Measurements on TiAl (γ, P4/mmm) at ambient pressure find a bulk modulus of 111 GPa. With PET-OMAD-S (machine-learned potential), we obtain for γ-TiAl [P4/mmm] (at 4 GPa) a bulk modulus of 125 GPa.

As measured, GaCu2Sc (Fm-3m) has a = 6.158 Å (diffraction). With PBEsol, we obtain for Heusler GaCu2Sc a density of 7.069 g/cm³, a mean distance to the nearest neighbour of 2.642 Å, a lattice constant a of 6.102 Å and a mean distance from the Cu site to its 8 nearest neighbours of 2.642 Å.